Within r2SCAN+rVV10, LiSrP [Pnma] is found to have a volumetric mass density of 3.24 g/cm3, an energy above the convex hull of competing phases of -68 meV atom⁻¹ and an E_coh per atom of 3.53 eV per atom.
LiZn4N3 [P3m1] was studied in r²SCAN, where its volumetric mass density equals 5.93 g/cm3, its energy above the convex hull of competing phases equals 21 meV atom⁻¹ and its E_coh per atom equals 2.87 eV per atom.
RbBrCl2 [Pnma] was studied in G0W0 from r2SCAN (with r2SCAN's spin-orbit coupling added), where its calculated smallest direct gap from G0W0 with spin-orbit coupling equals 5.34 eV and its calculated direct QP gap minus fundamental QP gap (G_0W_0, SOC included) equals 0.03 eV.
Within r²SCAN, LiCd2SbTe [P-4m2] is found to have a magnetization M of 0.0 μ_B/atom.
Na2Zn3SiAs4 [Pm] was studied in r²SCAN, where its volumetric mass density equals 4.47 g/cm3, its energy above the convex hull of competing phases equals 40 meV atom⁻¹, its E_coh per atom equals 2.67 eV per atom and its total density of states (TDOS) at E_F equals 0.05 per eV per atom.
Zr2SnC MAX phase was studied in r2SCAN+rVV10, where its majority-minus-minority spin polarisation of the current equals 0.0 %, its r.m.s. velocity on the Fermi surface equals 6.51 10⁵ m/s, its lowest intraband plasma frequency over all polarization directions equals 3.35 eV, its ρλ product equals 15.0 10⁻¹⁶ Ω m², its ρλ figure of merit along the optimum axis equals 12.3 10⁻¹⁶ Ω m² and its resistivity scaling figure of merit ρ_0 × λ (worst axis) equals 26.5 10⁻¹⁶ Ω m².
Within r²SCAN, In2PO2N [Cmc21] is found to have a volumetric mass density of 5.07 g/cm3 and an E_coh per atom of 4.31 eV per atom.
Mg5ScAl7Si5N18 [P1] was studied in HSE, where its calculated E_g (direct) equals 4.74 eV.
LiYSbAs [P4/nmm] was studied in GGA-PBEsol, where its intrinsic (phonon-limited) resistivity along the easy transport direction at 300 K equals 12.59 uOhm cm, its ρ_max/ρ_min over crystal directions equals 14.49, its phonon-limited electrical resistivity at 77 K from the Ziman formula equals 3.04 uOhm cm, its temperature coefficient of the phonon-limited resistivity at 300 K equals 0.359 % per K, its Drude transport lifetime τ_tr at T = 300 K equals 20.4 fs and its ħω_p (PBEsol) equals 3.63 eV.
Within r²SCAN, Pd3Sn2S2 [R-3m] is found to have a magnetization M of 0.0 μ_B/atom.
CaBrCl [Pmn21] was studied in G0W0 from r2SCAN (with r2SCAN's spin-orbit coupling added), where its calculated smallest direct gap from G0W0 with spin-orbit coupling equals 6.81 eV and its calculated direct QP gap minus fundamental QP gap (G_0W_0, SOC included) equals 0.00 eV.
Within GGA-PBEsol, YNi2Zn3 [P6/mmm] is found to have a magnetization M of 0.0 μ_B/atom.
KAuPo2 [P4/mbm] was studied in r2SCAN+rVV10, where its ε(0) equals 16.
Within r²SCAN, PdGaO2 [P63/mmc] is found to have an average volume per atom of 11 Å3/atom.
Within r2SCAN, for the best-conducting or the mean polarisation, orthorhombic PdSi is found to have a first plasmon energy E_p (best-conducting or mean polarisation) of 19.68 eV.
Within r²SCAN, PmAlSi [I41md] is found to have an enthalpy of formation of -0.7 eV per atom.
Within r²SCAN, LaCo2B2 [I4/mmm] is found to have a r2SCAN square-wire resistivity ρ (w = 8 nm, T = 300 K) of 31.6 uOhm cm.
Within r²SCAN, BaSb2Xe5F22 [Fmmm] is found to have a calculated E_g (direct) of 3.63 eV.
CeOsPN [P4/nmm] was studied in r²SCAN, where its volumetric mass density equals 9.93 g/cm3, its E_coh per atom equals 6.25 eV per atom and its total density of states (TDOS) at E_F equals 0.386 per eV per atom.
HfTaH4 [I41/amd] was studied in r²SCAN, where its magnetization M equals 0.0 μ_B/atom.
Within rev-vdW-DF2, Pt2Te3 [R-3m] is found to have an average volume per atom of 24 Å3/atom. Measurements on it find a volume of 23.54 Å³/atom (diffraction).
KLi2F3 [P-62m] was studied in r2SCAN+rVV10, where its volumetric mass density equals 1.98 g/cm3, its energy above the convex hull of competing phases equals 136 meV atom⁻¹ and its E_coh per atom equals 4.12 eV per atom.
Rb2PdTe2 [Immm] was studied in HSE, where its calculated E_gap equals 1.1 eV.
La2C2Cl [C2/c] was studied in r2SCAN, from the Fermi surface, where its ⟨ω_p⟩ equals 2.84 eV.